tetragonal MnFe$_{2}$Pd$_{3}$ (space group P4/mmm, tetragonal) was studied in HSE06 (remark: not the ground state; doubtful: it relaxed to a cell whose proportions differ from the given one's by over 8%), where its theoretical VBM–CBM gap equals 0.00 eV. Within PBEsol, rhombohedral ZnHfO$_{3}$ (space group R3c, rhombohedral) is found to have a theoretical VBM–CBM gap of 3.53 eV. delta-GaSe (space group P63mc) (-2% uniaxial strain along [11-20]) was studied in HSE06+D3(BJ), where its theoretical VBM–CBM gap equals 1.95 eV. Measurements on GaSe (P63mc) find a band gap of 3.0 eV (film, 2 layers, 77 K, scanning tunnelling spectroscopy). SrScGa2 (space group Amm2) was studied in HSE06, where its density of electronic states g(E) within roughly 0.2 eV on either side of the Fermi level equals 0.465 states/eV per atom and its average Fermi velocity equals 4.698 10⁵ m/s. Within vdW-DF3-opt2, tetragonal BeZnGe$_{2}$As$_{4}$ (space group I-42m, tetragonal) (remark: doubtful: it includes the strain energy of another functional's geometry) is found to have a ΔH$_{f}$ of -0.13 eV per atom. triclinic ZnScGaSe$_{3}$Te (space group P1, triclinic) (with the lattice vectors of ZnAlGaSe$_{3}$Te) was studied in HSE12, where its theoretical VBM–CBM gap equals 2.50 eV. tetragonal BaZrN$_{2}$ (space group I-42d, tetragonal) was studied in r2SCAN, where its lowest Γ-point phonon frequency excluding acoustic modes (imaginary reported as negative) equals 99.93 cm-1. tetragonal TaTiWMo (space group P4mm, tetragonal) was studied in HSE06, where its theoretical VBM–CBM gap equals 0.00 eV. orthorhombic Ta$_{2}$HfW$_{5}$ (space group Pmm2, orthorhombic) was studied in r2SCAN+SOC, where its ΔH$_{f}$ equals 0.14 eV per atom. Within PBEsol, tetragonal Fe$_{3}$CoSn$_{8}$ (space group P422, tetragonal) (remark: not the ground state; doubtful: the cell isn't fully relaxed) is found to have an atomic volume of 18.1 Å^3/atom. Within WC, rhombohedral SrNiGe$_{2}$ (space group R-3m, rhombohedral) is found to have a density of electronic states g(E) within roughly 0.2 eV on either side of the Fermi level of 0.336 states/eV per atom and an average Fermi velocity of 6.570 10⁵ m/s. Within HSE03, tetragonal Co$_{8}$Sn (space group I4/mmm, tetragonal) is found to have a density of electronic states g(E) within roughly 0.2 eV on either side of the Fermi level of 0.446 states/eV per atom, a spin polarization ratio near the Fermi energy of -39.83 % and a highest spin moment of any atom of 1.943 μ_B.